ordered WGe0.6Si1.4 (space group Fmm2, #42), (001)-plane biaxial strain: +2.25%; DFT (PBEsol); density of states within about 0.4 eV of the Fermi level: 0.170 states/eV per atom
LiV2O4 spinel; DFT (r2SCAN); density of states within about 0.4 eV of the Fermi level: 0.335 states/eV per atom; spin polarisation near the Fermi level: 93.45 %; largest spin moment on one atom: 1.427 μB
ordered Ta0.5Nb0.5N (space group P-62m, #189), sheared by +4.5% between the [1-100] and [0001] axes; DFT (PBE); density of states within about 0.4 eV of the Fermi level: 0.092 states/eV per atom; energy relative to the unstrained cell: 15.56 meV/atom; shear stress: 10.07 GPa
Cu2InGaO5 (space group P6_3/mmc, #194); DFT (PBE); density of states within about 0.4 eV of the Fermi level: 0.476 states/eV per atom; spin polarisation near the Fermi level: -54.37 %; largest spin moment on one atom: 0.591 μB
TaVO4 (space group P21/c); RPBE; density of states within about 0.4 eV of the Fermi level: 0.362 states/eV per atom; spin polarisation near the Fermi level: 99.37 %; largest spin moment on one atom: 1.853 μB
TiTa5Ir6 (space group P2/m, #10), under 12 GPa pressure; DFT (PBE); density of states within about 0.4 eV of the Fermi level: 0.661 states/eV per atom
Co10NiCu (space group P3m1), +1.6% biaxial strain in the (0001) plane, other dimensions held; DFT (PBE) (remark: doubtful); density of states within about 0.4 eV of the Fermi level: 0.965 states/eV per atom; spin polarisation near the Fermi level: -63.75 %; energy relative to the unstrained cell: 7.466 meV/atom
W3MoGeSi7 (space group Pm, #6), (010)-plane biaxial strain: -1%; DFT (PBEsol); density of states within about 0.4 eV of the Fermi level: 0.133 states/eV per atom; energy relative to the unstrained cell: 5.023 meV/atom; mean in-plane stress, positive in tension: -6.044 GPa
MnSb (space group P6_3/mmc, #194), input structure in space group P63/mmc; DFT (PBEsol); density of states within about 0.4 eV of the Fermi level: 0.820 states/eV per atom; spin polarisation near the Fermi level: -30.87 %; largest spin moment on one atom: 2.884 μB [experiment: ordered moment 3.3 μB (powder, for Mn, 293 K, form factor extrapolated to H = 0, neutron diffraction)]
FePtPd6 (space group Cmcm, #63); vdW-DF; density of states within about 0.4 eV of the Fermi level: 1.132 states/eV per atom; spin polarisation near the Fermi level: -26.66 %; largest spin moment on one atom: 3.364 μB
B4N3As (space group C2/m, #12), lattice fixed to that of B4N3P; r²SCAN+SOC; density of states within about 0.4 eV of the Fermi level: 0.139 states/eV per atom
Sc2Ru2GeSi (space group Pmn2_1, #31); DFT (PBE); density of states within about 0.4 eV of the Fermi level: 0.705 states/eV per atom
Sr3YSi8 (space group R32, #155); DFT (r2SCAN); density of states within about 0.4 eV of the Fermi level: 0.322 states/eV per atom
NiPt (space group P3m1, #156), ferromagnetic; DFT (PBE); density of states within about 0.4 eV of the Fermi level: 1.436 states/eV per atom; spin polarisation near the Fermi level: -52.21 %; largest spin moment on one atom: 0.821 μB [experiment: Ni0.5Pt0.5 (alloy, Fm-3m): ordered moment 0.28 μB (for Ni, magnetic diffuse neutron scattering)]
SnPd4Te5Se5 (space group P3m1, #156), -1.5% axial strain in the [1-100] direction; DFT-LDA; density of states within about 0.4 eV of the Fermi level: 0.492 states/eV per atom
WTiC (space group Pna2_1, #33), lattice fixed to that of WMoC; DFT (PBEsol); density of states within about 0.4 eV of the Fermi level: 0.439 states/eV per atom
WMo5N6 (space group C2/m, #12), sheared by +3.38% between the [100] and [001] axes; WC; density of states within about 0.4 eV of the Fermi level: 0.485 states/eV per atom
Sr2CaRu3O9 (space group P4/mmm, #123); AM05; density of states within about 0.4 eV of the Fermi level: 0.602 states/eV per atom; spin polarisation near the Fermi level: 4.72 %; largest spin moment on one atom: 1.182 μB
NbWTi2O8 (space group Cm); WC; density of states within about 0.4 eV of the Fermi level: 0.212 states/eV per atom
brunogeierite (GeFe2O4), +1.5% (111) biaxial strain, out-of-plane dimension fixed; DFT (PBEsol); density of states within about 0.4 eV of the Fermi level: 0.471 states/eV per atom; spin polarisation near the Fermi level: -98.24 %; largest spin moment on one atom: 3.418 μB; energy relative to the unstrained cell: 5.759 meV/atom [experiment: unstrained GeFe2O4 (Fd-3m): ordered moment 4.05 μB (for Fe, 1.8 K, neutron powder diffraction)]
Zr2TaCo2Si3 (space group Cmc2_1, #36), (001)-plane biaxial strain: +0.8%; DFT (r2SCAN); density of states within about 0.4 eV of the Fermi level: 0.598 states/eV per atom
ZrFe4Al8 (space group I4/mmm), spins ferromagnetic; DFT-LDA; density of states within about 0.4 eV of the Fermi level: 0.597 states/eV per atom; spin polarisation near the Fermi level: -15.85 %; largest spin moment on one atom: 1.222 μB
ordered TaS0.75Se1.25 (space group Pm, #6), +1% (001) biaxial strain, out-of-plane dimension fixed; optB88-vdW (remark: doubtful); density of states within about 0.4 eV of the Fermi level: 0.624 states/eV per atom
PdAu (space group Imm2, #44); WC (remark: doubtful: the average over energy may be far from the value at the Fermi level itself, and can even change the other way); density of states within about 0.4 eV of the Fermi level: 0.731 states/eV per atom
Sn2S2TeSe (space group P3m1, #156); DFT (r2SCAN); density of states within about 0.4 eV of the Fermi level: 0.216 states/eV per atom
Al3O4 (space group Imma, #74), under 1.5 GPa pressure; DFT (PBE); density of states within about 0.4 eV of the Fermi level: 0.175 states/eV per atom
WMoSe2Te2 (space group Pm, #6), +1% axial strain in the [100] direction; TPSS; density of states within about 0.4 eV of the Fermi level: 0.308 states/eV per atom
Ru5CuAl6 (space group Cmmm, #65), -3.6% strain along the [001] axis, no transverse cell relaxation; DFT (PBE); density of states within about 0.4 eV of the Fermi level: 0.477 states/eV per atom
Ti4Nb2C3N3 (space group Pm); PW91; density of states within about 0.4 eV of the Fermi level: 0.338 states/eV per atom
Ba2YCu3O8 (space group P4/mmm, #123); DFT (r2SCAN); density of states within about 0.4 eV of the Fermi level: 0.450 states/eV per atom
Co3Ni2Si10 (space group I4/mmm, #139); SCAN; density of states within about 0.4 eV of the Fermi level: 0.201 states/eV per atom
RuVO4 (space group P2_1/c, #14); LAK; density of states within about 0.4 eV of the Fermi level: 0.737 states/eV per atom